Computed values

[GGA-PBEsol] L10 CuNi: frequency of the lowest Γ-point optical mode (negative values denote imaginary frequencies) = 199.8 1/cm
[PBE+D3(BJ)] ordered W0.25Mo0.75Se2 [P-6m2], +1% uniaxial strain parallel to [1-100]: frequency of the lowest Γ-point optical mode (negative values denote imaginary frequencies) = 19.23 1/cm, ⟨ε_∞⟩ = 14.05
[GGA-PBEsol] ZrSi2N4 [R3m], (0001) in-plane biaxial strain of +1.2%: frequency of the lowest Γ-point optical mode (negative values denote imaginary frequencies) = 122.6 1/cm, ⟨ε_∞⟩ = 7.873, directionally averaged long-wavelength refractive index = 2.806, n_e − n_o = 0.239
[GGA-PBEsol] ordered Hf0.5Zr0.5O2 [Cmmm], +3% uniaxial deformation along [100], cell otherwise fixed: frequency of the lowest Γ-point optical mode (negative values denote imaginary frequencies) = 104.1 1/cm, ⟨ε_∞⟩ = 4.930, directionally averaged long-wavelength refractive index = 2.220
[GGA-PBE] Cu2ScAlO4 [P-3m1]: frequency of the lowest Γ-point optical mode (negative values denote imaginary frequencies) = 61.99 1/cm
[MACE-MPA-0+D3(BJ) (machine-learned potential)] ordered GaTe0.5Se0.5 [R3m], (0001) in-plane biaxial strain of -1.5%: frequency of the lowest Γ-point optical mode (negative values denote imaginary frequencies) = 51.83 1/cm
[GGA-PBE] ordered GeS0.5Se0.5 [R-3m]: frequency of the lowest Γ-point optical mode (negative values denote imaginary frequencies) = -108.3 1/cm
[r²SCAN] Au3Pb [Fm-3m]: frequency of the lowest Γ-point optical mode (negative values denote imaginary frequencies) = 64.51 1/cm
[PBE+D3(BJ)] cubic gallium arsenide, (001) in-plane biaxial strain of -1.5%: frequency of the lowest Γ-point optical mode (negative values denote imaginary frequencies) = 276.5 1/cm
[r²SCAN] CuAu-ordered GaAs0.5Sb0.5 [P-4m2], (001) in-plane biaxial strain of +3%: frequency of the lowest Γ-point optical mode (negative values denote imaginary frequencies) = 75.99 1/cm
[r²SCAN] ZnPbSeTe [P3m1]: frequency of the lowest Γ-point optical mode (negative values denote imaginary frequencies) = 22.01 1/cm
[PET-MAD-S 1.6 (machine-learned potential)] Y2PCl3 [P4/mmm]: frequency of the lowest Γ-point optical mode (negative values denote imaginary frequencies) = 21.21 1/cm
[GGA-PBE] HfZrS2Se2, two-dimensional structure: frequency of the lowest Γ-point optical mode (negative values denote imaginary frequencies) = 52.43 1/cm
[GGA-PBEsol] ordered GaP0.5Sb0.5 [R-3m], with the lattice vectors of In2PSb: frequency of the lowest Γ-point optical mode (negative values denote imaginary frequencies) = -26.03 1/cm
[GGA-PBEsol] ferroelectric orthorhombic zirconia, (100) in-plane biaxial strain of -1%: frequency of the lowest Γ-point optical mode (negative values denote imaginary frequencies) = 129.7 1/cm, ⟨ε_∞⟩ = 5.531, directionally averaged long-wavelength refractive index = 2.352 [experimental value: unstrained ZrO2 (phase not stated): electronic permittivity 4.8 (refractive index squared), refractive index 2.19 (average index)]
[PET-OMat-S (machine-learned potential)] zinc-blende gallium nitride, (110) in-plane biaxial strain of +2.4%: frequency of the lowest Γ-point optical mode (negative values denote imaginary frequencies) = 468.5 1/cm
[PBE+D3(BJ)] 2H-tin disulfide [P-3m1], (0001) in-plane biaxial strain of -2.4%: frequency of the lowest Γ-point optical mode (negative values denote imaginary frequencies) = 205.8 1/cm, ⟨ε_∞⟩ = 7.806 [experimental value: unstrained SnS2 (P-3m1): electronic permittivity 5.7 (along c)]
[r²SCAN] InBAsSb [R3m]: frequency of the lowest Γ-point optical mode (negative values denote imaginary frequencies) = 57.02 1/cm
[rigid-ion Morse (force field)] BaAl2ZrO6 [R32], at a pressure of 4 GPa: frequency of the lowest Γ-point optical mode (negative values denote imaginary frequencies) = -234.1 1/cm
[GGA-PBEsol] ordered Nb0.5Ta0.5C [P4/mmm]: frequency of the lowest Γ-point optical mode (negative values denote imaginary frequencies) = 180.7 1/cm
[rev-vdW-DF2] scacchite (manganese(II) chloride) [R-3m] (remark: not the ground state): frequency of the lowest Γ-point optical mode (negative values denote imaginary frequencies) = 136.8 1/cm
[MACE-MPA-0 (machine-learned potential)] GaB5P6 [Cm]: frequency of the lowest Γ-point optical mode (negative values denote imaginary frequencies) = 88.87 1/cm
[GGA-PBE] LiCuB2Si2 [P-3m1]: frequency of the lowest Γ-point optical mode (negative values denote imaginary frequencies) = -46.71 1/cm
[MACE-MPA-0 (machine-learned potential)] Zr2Cu [I4/mcm]: frequency of the lowest Γ-point optical mode (negative values denote imaginary frequencies) = 66.45 1/cm
[PET-MAD-S 1.6 (machine-learned potential)] SiC [Fmmm]: frequency of the lowest Γ-point optical mode (negative values denote imaginary frequencies) = 290.0 1/cm
[GGA-PBEsol] Tl2LiSbI6 [Fm-3m]: frequency of the lowest Γ-point optical mode (negative values denote imaginary frequencies) = -41.93 1/cm, ⟨ε_∞⟩ = 6.527, directionally averaged long-wavelength refractive index = 2.555, n_e − n_o = 0.000
[LDA] PbHgS2 [R-3m]: frequency of the lowest Γ-point optical mode (negative values denote imaginary frequencies) = 60.08 1/cm
[GGA-PBE] ordered Sn0.5Ge0.5O2 [Cmmm]: frequency of the lowest Γ-point optical mode (negative values denote imaginary frequencies) = 120.7 1/cm
[GGA-PBE] tetragonal zirconium oxysulfide [P4/nmm], (001) in-plane biaxial strain of +1.5%: frequency of the lowest Γ-point optical mode (negative values denote imaginary frequencies) = 156.2 1/cm
[GGA-PBEsol] B8 aluminum arsenide: frequency of the lowest Γ-point optical mode (negative values denote imaginary frequencies) = 156.8 1/cm
[LDA] KAgF2 [P-3m1]: frequency of the lowest Γ-point optical mode (negative values denote imaginary frequencies) = 76.46 1/cm
[GGA-PBEsol] ordered Al0.25Ga0.75P [P-43m], (001) in-plane biaxial strain of +1.5%: frequency of the lowest Γ-point optical mode (negative values denote imaginary frequencies) = 97.03 1/cm